DFT results

| Compound | Space group | Case | Theory | Remark | Result | experiment |
|---|---|---|---|---|---|---|
| Y₂O₃ | No. 167 | pressure: 2 GPa | DFT (PBEsol) | - | lattice constant a 5.736 Å; lattice constant c 14.82 Å; density 5.327 g/cm³; mean distance to the nearest neighbour 2.214 Å; shortest distance from Y to another atom 2.214 Å | Y2O3 (cubic, Ia-3) at ambient pressure: density = 5.03 g/cm³ (theoretical density) |
| ordered Si₀.₅Ge₀.₅ | No. 6 | -2% uniaxial deformation along [001] | DFT (PBEsol) | - | energy relative to the unstrained cell 3.846 meV/atom; uniaxial stress, positive in tension -2.822 GPa | - |
| ordered GaSe₀.₇₅S₀.₂₅ | No. 156 | - | GW (G0W0 from PBEsol) | - | calculated smallest direct gap 1.677 eV | - |
| Mg₂PBr | No. 156 | (0001) biaxial strain, ε = -3.6% | SevenNet-l3i5 (machine-learned potential) | - | lowest optical phonon at the zone centre (negative if imaginary) 75.34 cm⁻¹ | - |
| Cd₄Zn₂S₃Se₃ | No. 156 | (0001) biaxial strain, ε = +1.5% | DFT (PBE) | - | strain normal to the (0001) plane -1.094 % | - |
| RuIr | No. 123 | (001) biaxial strain, ε = +2.25% | DFT (PBE) | - | volume 14.5 Å³ per atom | - |
| wurtzite ZnS | P63mc | started as wurtzite | HSEsol | - | calculated band gap 3.31 eV | band gap = 3.91 eV (2H, 2 K, gap at Gamma) |
| SnHfS2Se2 | P2/m | - | PBE+D3(BJ) | - | energy of formation -0.90 eV per atom | - |
| In₄PAs₂Sb | No. 160 | (0001) biaxial strain, ε = -2.25% | DFT (PBE) | - | volume 29.5 Å³ per atom | - |
| Al₃AsSb₂ | No. 44 | - | r2SCAN meta-GGA | - | mean electron mass 0.38 electron masses | - |
| Ni₄AgCuSn₂ | No. 123 | (100) biaxial strain, ε = -2% | SevenNet-l3i5 (machine-learned potential) | - | energy relative to the unstrained cell 6.472 meV/atom; mean in-plane stress, positive in tension -3.832 GPa | - |
| rock-salt VO | No. 225 | - | r²SCAN+rVV10 | - | volume 9.0 Å³ per atom | volume = 8.57 Å³/atom (diffraction) |
| SbGaSe₂Te | No. 160 | - | PET-MAD-S 1.6 (machine-learned potential) | doubtful: it includes the strain energy of another functional's geometry | energy of formation -0.28 eV per atom | - |
| GaVS₄ | No. 65 | pressure: 5 GPa | DFT (PBEsol) | doubtful | shortest distance from Ga to its first shell of neighbours 2.321 Å | - |
| Fe₃Ge | No. 221 | - | r2SCAN meta-GGA | - | net moment 1.87 μB per atom | saturation moment per atom = 1.65 μB (cubic) |
| Tl₆GaSb | No. 187 | - | DFT (PBE) | - | density of states within about 0.2 eV of the Fermi level 0.460 states/eV per atom | - |